Q: What does PET-OMAD-S (machine-learned potential) give for Pb incorporated on the Au sublattice (PbAu) in B11 AuTi (P4/nmm, tetragonal) (1 in 16)?
A: The substitution energy E_sub is 1.55 eV.

Q: What does GGA-PBEsol give for a (100)-oriented surface of La2Rh2Pd intermetallic (Immm, orthorhombic) (9.1 Å film)?
A: The surface energy per unit area is 1.28 J/m2.

Task: estimate the GGA-PBEsol result for Ba3Zn11 intermetallic (Immm, orthorhombic).
Answer: volume 20.8 Å^3/atom

Task: estimate the r²SCAN result for a neutral Al vacancy defect (VAl) (next to 1 Cu and 3 Pt) in PtCuAl4 intermetallic (C2/m, monoclinic) (36-atom cell).
Answer: mean outward relaxation of the nearest neighbours around the defect -0.017 Å and maximum host-atom displacement 0.057 Å

In the lab, ScNbO4 (P2/c) shows an optical gap of 4.8 eV (from a fit with excitons, not a Tauc plot, at room temperature, by diffuse reflectance, on a powder).
Task: estimate the HSEsol result for ScNbO4 (C2/c).
Answer: computed lowest direct band-gap energy E_dir 5.068 eV

Q: What does HSEsol give for the (100) surface of Cd2STe (Pmn21) (10.9 Å film)?
A: The computed lowest direct band-gap energy E_dir is 2.179 eV.

Task: estimate the PBEsol+D3(BJ) result for a neutral H interstitial defect (H_i) in lithium lutetium telluride LiLuTe2 (P-3m1, trigonal) (36-atom cell, from the pure elements) (remark: doubtful: it includes the strain energy of another functional's geometry).
Answer: defect formation enthalpy ΔH_f 0.94 eV

Task: estimate the r2SCAN+D4 result for ordered Mg0.4Cd0.2Hg0.4Te (C222, orthorhombic).
Answer: hole conductivity effective mass (directional harmonic mean) 0.232 m_0

Task: estimate the r²SCAN result for a neutral W vacancy defect (VW) (next to 2 Ti and 6 W) in TiW7 intermetallic (Im-3m, cubic) (32-atom cell).
Answer: mean outward relaxation of the nearest neighbours around the defect -0.047 Å and maximum host-atom displacement 0.083 Å

Task: estimate the HSEsol result for a (110)-oriented slab of RuCo2Al intermetallic (about 8 Å thick).
Answer: computed VBM–CBM gap 0.00 eV

Task: estimate the HSE06 result for Hf incorporated on the W sublattice (HfW) in tungsten arsenide WAs2 (C2/m, monoclinic) (1 in 12).
Answer: electronic density of states near the Fermi level (within about 0.4 eV) 0.275 states/eV per atom

Task: estimate the optB88-vdW result for CoAl3 intermetallic (Cmcm, orthorhombic).
Answer: electronic density of states near the Fermi level (within about 0.4 eV) 0.314 states/eV per atom